Simulation summary

With r²SCAN, we obtain for calcium platinum germanide (CaPtGe) (No. 62) a reflectance (450 nm) of 33 %, a reflectance (550 nm) of 54 %, a reflectance (633 nm) of 55 % and a reflectance (650 nm) of 55 %.
With r²SCAN, we obtain for intermetallic CrPd12Pt3 (No. 123) a magnetisation of 0.037 T and a spin polarisation at Fermi level of -41 %.
Calculations on cesium zinc borate fluoride (CsZn2(BO3)F2) (No. 155) with r²SCAN yield an electron mass (in the ab plane) of 0.53 m_e and an electron mass (along c) of 0.57 m_e.
With r²SCAN, we obtain for Rh2IrZn8 (Immm) a plasma frequency of 4.77 eV, a rms Fermi velocity of 7.13 ×10⁵ m/s, a resistivity times mean free path of 16.0 ×10⁻¹⁶ Ω m², a lowest plasma frequency of 3.25 eV, a highest plasma frequency of 6.33 eV and a resistivity times mean free path along best axis of 9.15 ×10⁻¹⁶ Ω m².
With r²SCAN, we obtain for Sr3Rh2P (R-3c) a states at the Fermi level of 0.50 per eV per atom.
With r²SCAN, we obtain for intermetallic Ba3Mg2Au4Zn2 (No. 164) a volume of 28.0 Å³/atom.
With r²SCAN, we obtain for La3MgAl2O9 (P-3m1) a width of hyperbolic range of 0.00 eV and a mean interband ε2 from 800 to 2500 nm of 2.0.
With r²SCAN shifted to the HSE06 gap, we obtain for sodium rhodium fluoride (Na2RhF6) (No. 136) a calculated onset above band gap of 0.02 eV, an onset of direct absorption at 10 per μm of 5.00 eV, a direct absorption at 589 nm of 0.00 per μm and an efficiency of an ideal solar cell 0.5 μm thick by direct absorption of 4.0 %.
With r²SCAN, we obtain for calcium diazenide (CaN2) (No. 15) a log moment slope with log volume of 0.96 and a hydrostatic bulk modulus of 76.5 GPa. Experimentally, CaN2 (I4/mmm) has a bulk modulus of 89 GPa (298 K, synchrotron powder XRD in a diamond-anvil cell).
Calculations on Ti2Te3 (R-3) with r²SCAN+rVV10 yield a resistivity times mean free path along worst axis of 93.6 ×10⁻¹⁶ Ω m² and a spin polarisation of current of 3 %.
Calculations on RbMnPuSe3 (P21/m) with r²SCAN+rVV10 yield an electron mass (along b) of 5.2 m_e.
With r²SCAN, we obtain for La3Rh2Cu2Ge2Si2 (No. 71) a mean Bader charge (La) of 1.52 e, a mean Bader charge (Rh) of -0.94 e, a mean Bader charge (Cu) of -0.52 e, a mean Bader charge (Ge) of -0.95 e and a mean Bader charge (Si) of 0.14 e.
With r²SCAN, we obtain for lanthanum palladium arsenide (La2Pd6As) (No. 166) an interband ε2 (0.5 eV) of 61, an interband ε2 (0.75 eV) of 32, an interband ε2 (1 eV) of 16, an interband ε2 (1.25 eV) of 12, an interband ε2 (1.5 eV) of 14 and an interband ε2 (2 eV) of 16.
Calculations on C5H10N7NaO2 (P-1) with r²SCAN+rVV10 yield an electrons per atom (filled shells, C 2p) of 2.7, a band centre from the valence band top (filled shells, C 2p) of -4.69 eV, an electrons per atom (filled shells, O 2p) of 5.1, a band centre from the valence band top (filled shells, O 2p) of -2.77 eV, an electrons per atom (filled shells, N 2p) of 3.4 and a band centre from the valence band top (filled shells, N 2p) of -3.28 eV.
Calculations on intermetallic FeRh5Ga6 (No. 71) with r²SCAN yield a mean Bader basin volume (Fe) of 12.0 Å³, a mean Bader basin volume (Rh) of 16.3 Å³ and a mean Bader basin volume (Ga) of 11.1 Å³.
With r²SCAN shifted to the HSE06 gap with spin–orbit coupling, we obtain for K3H2At3 (No. 2) a refractive index at 589 nm (at 17° from c) of 1.84, a refractive index at 589 nm (at 43° from b) of 1.85 and a refractive index at 589 nm (at 50° from a) of 1.88.
With r²SCAN+rVV10, we obtain for sodium tantalum telluride (NaTa2Te4) (No. 12) a reflectance (450 nm) of 34 %, a reflectance (550 nm) of 33 %, a reflectance (633 nm) of 35 % and a reflectance (650 nm) of 34 %.
Calculations on intermetallic Mg2Pt4Zn3 (No. 12) with r²SCAN yield a width of hyperbolic range of 0.00 eV and a mean interband ε2 from 800 to 2500 nm of 34.
With r²SCAN, we obtain for Sr2AlO4 (I4/mmm) a log moment slope with log volume of 0.18 and a hydrostatic bulk modulus of 124 GPa.
With r²SCAN, we obtain for intermetallic Mg4Rh5Ir (No. 123) a resistivity times mean free path along worst axis of 106 ×10⁻¹⁶ Ω m².
With r²SCAN, we obtain for rubidium thallium zinc fluoride (Rb2TlZn2F7) (No. 139) a nearest neighbours (Zn–F) of 2.01 Å, a nearest neighbours (Rb–F) of 2.83 Å and a nearest neighbours (Tl–F) of 2.92 Å.
Calculations on Ba3Ir2Zn7 (I4/mmm) with r²SCAN yield an elastic constant (C11) of 139 GPa, an elastic constant (C12) of 16.6 GPa, an elastic constant (C13) of 15.7 GPa, an elastic constant (C33) of 79.2 GPa, an elastic constant (C44) of 5.1 GPa and an elastic constant (C66) of 13.2 GPa.
With r²SCAN, we obtain for CaCoTa2N4 (Cmcm) a sizes of spin moments (with spin-orbit coupling, Co) of 1.53 μB.
Calculations on bismuth aluminum bromide (BiAlBr6) (No. 2) with r²SCAN+rVV10 yield an electron density of states mass of 1.1 m_e, an effective density of conduction states at 300 K of 3.1e+19 per cm³, a distance to the next conduction band of 0.29 eV, a hole mass of 5.2 m_e, a hole density of states mass of 7.5 m_e and an effective density of valence states at 300 K of 5.2e+20 per cm³.